DFT results

We ran DFT (r2SCAN) on lead tetroxide (Pb3O4) in Pbam and found that its volume per atom is 17.0 Å³/atom. In experiments on Pb3O4 (P42/mbc), the volume is 18.20 Å³/atom (293 K, diffraction).
When Y5Ir4In in P4/mmm is calculated with DFT (r2SCAN), the volume per atom is 21.3 Å³/atom.